When A-Gd2O3 (-1.2% biaxial strain parallel to (10-10)) is calculated with TASK, the largest spin moment on one atom is 6.743 μB.

When Fr2MnI2Cl4 (I4/mmm) (+1% biaxial strain in the (001) plane, other dimensions held) is calculated with r²SCAN, the largest spin moment on one atom is 3.236 μB, the energy relative to the unstrained cell is 0.954 meV/atom and the mean in-plane stress, positive in tension is 0.315 GPa.

When LiReCl6 (C2/m) is calculated with HISS, the largest spin moment on one atom is 1.478 μB.

When CaMnSi2O6 (R-3) (-1% uniaxial strain along [11-20]) is calculated with HSE, the largest spin moment on one atom is 4.484 μB, the energy relative to the unstrained cell is 0.461 meV/atom and the uniaxial stress, positive in tension is -1.152 GPa.

When NiO (R-3m, #166) is calculated with PBEsol+SOC, the largest spin moment on one atom is 1.259 μB and the largest orbital moment on one atom, in size is 0.123 μB. In experiments on NiO (R-3m), the ordered moment is 2 μB (rhombohedral, for Ni, neutron diffraction).

When rock-salt MnSe is calculated with r²SCAN (remark: not the ground state), the largest spin moment on one atom is 4.646 μB.

When KY2FeO6 (R-3, #148) is calculated with TPSSh, the largest spin moment on one atom is 2.540 μB.

When K2V2Br5Cl (Amm2) is calculated with r²SCAN (remark: not the ground state), the largest spin moment on one atom is 2.614 μB.

When MgVO3 (Cmcm, #63) (+1.6% biaxial strain parallel to (100)) is calculated with PBEsol+U, the largest spin moment on one atom is 1.044 μB.

When MnC2N2S2 (P-1, #2) is calculated with HSE, the largest spin moment on one atom is 4.487 μB. Experimentally, MnC2N2S2 (C2/m) has an ordered moment of 4.02 μB (for Mn, 1.5 K, neutron powder diffraction).

We ran LDA on CuB2O4 (C2/c, #15) (remark: not the ground state) and found that its largest spin moment on one atom is 0.000 μB.

We ran HSE on TiAlO3 (R-3, #148) and found that its largest spin moment on one atom is 0.858 μB.

We ran PBEsol+SOC on MnPtO3 (R-3, #148) and found that its largest spin moment on one atom is 4.245 μB and its largest orbital moment on one atom, in size is 0.019 μB.

We ran PBEsol+SOC on NaMoTl2F6 (Fm-3m, #225) and found that its largest spin moment on one atom is 2.493 μB and its largest orbital moment on one atom, in size is 0.072 μB.

When NiSnO3 (R-3, #148) (under uniaxial strain of -2.25% in the [11-20] direction) is calculated with GGA-PBEsol, the largest spin moment on one atom is 1.566 μB, the energy relative to the unstrained cell is 3.509 meV/atom and the uniaxial stress, positive in tension is -4.448 GPa.

When NaCoO2 (P4/nmm) is calculated with r²SCAN+SOC (remark: not the ground state), the largest spin moment on one atom is 2.969 μB and the largest orbital moment on one atom, in size is 0.073 μB.

We ran r²SCAN+rVV10 on FrOsF6 (R-3m, #166) and found that its largest spin moment on one atom is 1.671 μB.

We ran HSE06+D3(BJ) on ZrTiVS6 (P3m1, #156) (same cell size and shape as ZrTiSnS6) and found that its largest spin moment on one atom is 1.149 μB.

We ran HSE on Rb2FeRuO6 (R3m) and found that its largest spin moment on one atom is 1.834 μB.

When AgCuAsO4 (I-4, #82) is calculated with r²SCAN-L, the largest spin moment on one atom is 0.599 μB.

When GdVO4 (P4/nbm, #125) is calculated with GGA-PBEsol, the largest spin moment on one atom is 6.885 μB.

When RbIrF6 (R-3m, #166) is calculated with LDA, the largest spin moment on one atom is 1.159 μB.

When Mg2NiO3 (Immm, #71) (under uniaxial strain of -1.5% in the [100] direction) is calculated with LDA, the largest spin moment on one atom is 1.378 μB, the energy relative to the unstrained cell is 1.958 meV/atom and the uniaxial stress, positive in tension is -4.717 GPa.

When HfVSe3Te (P3m1, #156) (same cell size and shape as HfSnSe3Te) is calculated with HSE06+D3(BJ), the largest spin moment on one atom is 1.548 μB.

We ran HSE on wolframite-type NiMoO4 (P2/c, #13) (under uniaxial strain of +1.2% in the [100] direction) (remark: not the ground state) and found that its largest spin moment on one atom is 1.749 μB, its energy relative to the unstrained cell is 0.792 meV/atom and its uniaxial stress, positive in tension is 2.013 GPa. As measured, unstrained NiMoO4 (C2/m) has an ordered moment of 1.45 μB (for Ni, 1.5 K, neutron powder diffraction).

When NaNiO2 (P21/c, #14) (+1.5% [100]/[010] shear strain) is calculated with HSE, the largest spin moment on one atom is 0.894 μB, the energy relative to the unstrained cell is 0.424 meV/atom and the shear stress is 0.935 GPa. Experiment gives unstrained NaNiO2 (monoclinic Jahn-Teller distorted layered structure, C2/m) an ordered moment of 1 μB (powder, for Ni, neutron diffraction).

We ran HSE on MoSeTe (P-3m1, #164) (same cell size and shape as ZrSeTe) and found that its largest spin moment on one atom is 2.199 μB.

We ran r²SCAN+D3(BJ)+SOC on AlCrO2Cl2 (Pmm2, #25) and found that its largest spin moment on one atom is 2.886 μB and its largest orbital moment on one atom, in size is 0.022 μB.

When Cs2NiO2 (I4/mmm, #139) is calculated with HSE, the largest spin moment on one atom is 1.459 μB.

We ran r²SCAN on TiReSeTe3 (P3m1, #156) (remark: doubtful) and found that its largest spin moment on one atom is 0.443 μB.

We ran LDA on PbRuTeO6 (P312, #149) (+1% biaxial strain parallel to (0001)) and found that its largest spin moment on one atom is 1.359 μB.

When Mg3NiO4 (Pm-3m, #221) (under uniaxial strain of +3% in the [110] direction) is calculated with LDA, the largest spin moment on one atom is 1.101 μB.